r2SCAN meta-GGA gives a Te-for-P substitution (next to 4 Al) in Al3BP2As2 (Pmm2) (substitution level 1/18) a calculated widest gap near the Fermi level of 0.967 eV and a calculated gap between filled and empty levels of 0.000 eV. evGW0@r2SCAN predicts that a Se-for-Ge substitution in germanium disulphide (P42/nmc) (substitution level 1/8) has a calculated widest gap near the Fermi level of 2.402 eV and a calculated gap between filled and empty levels of 2.402 eV. Experimentally, undoped GeS2 (amorphous) has an optical gap of 3.2 eV (298 K, approximate). DFT (PBEsol) gives Se substituting for S in BaSrS2O8 (P-3m1) (1 in 6) a calculated widest gap near the Fermi level of 4.597 eV and a calculated gap between filled and empty levels of 4.597 eV. PBEsol0 gives dimagnesium tricarbide (C2/m) a calculated widest gap near the Fermi level of 3.075 eV and a calculated gap between filled and empty levels of 3.075 eV. HSE06 hybrid DFT gives ordered Mg0.4Zn0.6S (I-4m2) a calculated widest gap near the Fermi level of 3.653 eV and a calculated gap between filled and empty levels of 3.653 eV. HSE06 hybrid DFT gives a neutral vacant S site (site 1 of 4) in cadmium zinc sulfide Cd6ZnS7 (I-4m2) (28-atom supercell) a calculated widest gap near the Fermi level of 1.665 eV and a calculated gap between filled and empty levels of 1.665 eV. HISS predicts that a Sb-for-Se substitution in a sheet of bismuth selenide bromide (substitution level 1/12) (remark: doubtful: differences from other cells or methods may come from unequal k-meshes, smearings or other settings) has a calculated widest gap near the Fermi level of 1.712 eV and a calculated gap between filled and empty levels of 0.429 eV. HSE06 hybrid DFT gives In substituting for Pt (next to 3 Se and 3 Te) in a sheet of Pt3Se4Te2 (1 in 9) a calculated widest gap near the Fermi level of 1.143 eV and a calculated gap between filled and empty levels of 0.000 eV. r2SCAN meta-GGA gives an Al-for-Zn substitution in magnesium zinc oxide Mg4Zn3O7 (R3) (substitution level 1/6) a calculated widest gap near the Fermi level of 3.223 eV and a calculated gap between filled and empty levels of 0.000 eV. DFT (PBEsol) gives a neutral Na self-interstitial in Cs-Na-Tl-Bi compound CsNaTlBi (R3m) (32-atom supercell) a calculated widest gap near the Fermi level of 0.468 eV and a calculated gap between filled and empty levels of 0.000 eV. TASK gives a Cl-for-S substitution in AgHS (Aem2) (substitution level 1/8) a calculated widest gap near the Fermi level of 1.884 eV and a calculated gap between filled and empty levels of 0.000 eV. HSE06 hybrid DFT predicts that a neutral Bi-on-I antisite defect in a sheet of Bi2O2BrI (24-atom supercell) (remark: doubtful: a hybrid seldom loses a moment, so this one has probably kept a false state from its start) has a calculated widest gap near the Fermi level of 0.984 eV, a calculated gap between filled and empty levels of 0.000 eV, a net spin moment of the cell of 0.000 μB and a largest spin moment on one atom of 0.000 μB. HSE06 hybrid DFT predicts that a Si-for-Ga substitution (site 4 of 4) in indium gallium aluminum arsenide InGa4Al3As8 (Pm) (substitution level 1/16) has a calculated widest gap near the Fermi level of 1.229 eV and a calculated gap between filled and empty levels of 0.000 eV. HSE06 hybrid DFT predicts that a neutral N-on-S antisite defect in Li9NS3 (Pm-3m) (52-atom supercell) has a calculated widest gap near the Fermi level of 1.742 eV, a calculated gap between filled and empty levels of 1.568 eV, a net spin moment of the cell of 1 μB and a largest spin moment on one atom of 0.728 μB. HSE06 hybrid DFT predicts that a P-for-O substitution (6-fold site) in sodium neptunium oxide Na4NpO5 (I4/m) (substitution level 1/20) has a calculated widest gap near the Fermi level of 1.445 eV, a calculated gap between filled and empty levels of 0.996 eV, a net spin moment of the cell of 3 μB and a largest spin moment on one atom of 1.288 μB. DFT-LDA predicts that a Ti-for-Al substitution in 2H-copper aluminum dioxide (P63/mmc) (substitution level 1/18) has a calculated widest gap near the Fermi level of 1.809 eV and a calculated gap between filled and empty levels of 0.000 eV. HSE06 hybrid DFT gives a Pb-for-In substitution in InAgSTe (I212121) (substitution level 1/8) a calculated widest gap near the Fermi level of 0.323 eV and a calculated gap between filled and empty levels of 0.000 eV. N12 predicts that a nanosheet of zinc molybdenum oxide has a calculated widest gap near the Fermi level of 3.080 eV and a calculated gap between filled and empty levels of 3.080 eV. HSE06 hybrid DFT predicts that a vanadium-for-Ge substitution in argutite (germanium(IV) oxide) (substitution level 1/8) has a calculated widest gap near the Fermi level of 3.238 eV, a calculated gap between filled and empty levels of 3.238 eV, a net spin moment of the cell of 1 μB and a largest spin moment on one atom of 1.001 μB. In the lab, undoped GeO2 (rutile, P42/mnm) shows a band gap of 4.68 eV (10 K, optical absorption). DD-RSH-CAM gives lutetium scandium oxide (P63/mmc) a calculated widest gap near the Fermi level of 6.341 eV and a calculated gap between filled and empty levels of 6.341 eV. HSE06 hybrid DFT predicts that Sn substituting for P in CrVO4-type PVO4 (Cmcm) (1 in 6) (remark: not the ground state) has a calculated widest gap near the Fermi level of 1.403 eV, a calculated gap between filled and empty levels of 0.596 eV, a net spin moment of the cell of 11 μB and a largest spin moment on one atom of 1.883 μB. HSE06 hybrid DFT predicts that the palladium tin sulfide PdSnS (P213) has a calculated widest gap near the Fermi level of 0.344 eV and a calculated gap between filled and empty levels of 0.344 eV. MS2 gives a neutral K-on-Rb antisite defect in Rb-K-Mg-Bi compound RbKMg2Bi2 (P4mm) (24-atom supercell) a calculated widest gap near the Fermi level of 0.491 eV and a calculated gap between filled and empty levels of 0.491 eV. r2SCANh predicts that Ti substituting for Zn (site 4 of 4) in 8H-ZnS (P63mc) (1 in 24) (remark: doubtful) has a calculated widest gap near the Fermi level of 1.661 eV. As measured, undoped ZnS (8H, P63mc) has a band gap of 3.83 eV. HSE06 hybrid DFT gives melilite-type MnSr2Si2O7 a calculated widest gap near the Fermi level of 4.012 eV, a calculated gap between filled and empty levels of 4.012 eV and a largest spin moment on one atom of 4.268 μB. HSE06 hybrid DFT gives a neutral Ag self-interstitial in rubidium silver selenide RbAg3Se2 (P-3m1) (36-atom supercell) a calculated widest gap near the Fermi level of 1.829 eV and a calculated gap between filled and empty levels of 0.000 eV. HSE06 hybrid DFT gives a Mn-for-vanadium substitution in calcium vanadium oxide CaV2O5 (Pmmn) (substitution level 1/8) (remark: doubtful) a calculated widest gap near the Fermi level of 2.244 eV. HSE06 hybrid DFT gives Sb substituting for Ge in Ge2As2Te5 (P-3m1) (25% Sb) a calculated widest gap near the Fermi level of 0.281 eV and a calculated gap between filled and empty levels of 0.000 eV. revM11 gives B-type scandium sesquioxide (C2/m) a calculated widest gap near the Fermi level of 11.01 eV and a calculated gap between filled and empty levels of 11.01 eV. Experimentally, Sc2O3 (Ia-3) has a band gap of 6.3 eV. HSE06 hybrid DFT gives Zn5CdS4Te2 (P3m1) a calculated widest gap near the Fermi level of 1.134 eV and a calculated gap between filled and empty levels of 1.134 eV. HSE06 hybrid DFT predicts that Sn2TiO4 (P42/mbc) has a calculated widest gap near the Fermi level of 1.960 eV and a calculated gap between filled and empty levels of 1.960 eV. Experiment gives it a band gap of 1.5 eV (powder, surface photovoltage spectroscopy). DD-RSH-CAM gives a neutral Ti self-interstitial in zinc titanium niobium oxide ZnTiNb2O8 (P2) (24-atom supercell) a calculated widest gap near the Fermi level of 2.831 eV, a calculated gap between filled and empty levels of 0.000 eV, a net spin moment of the cell of 2 μB and a largest spin moment on one atom of 0.729 μB.